{"formula": "YScAlN3", "sg": "P3m1", "case": "under biaxial strain of -1% in the (0001) plane", "xc": "r²SCAN", "cell volume per atom [Å3/atom]": 11}
{"formula": "B11 TiCu", "case": "under biaxial strain of -2.4% in the (110) plane", "xc": "SevenNet-0 (machine-learned potential)", "cell volume per atom [Å3/atom]": 14, "expt.": "unstrained TiCu (P4/nmm): volume = 14.22 Å³/atom (diffraction)"}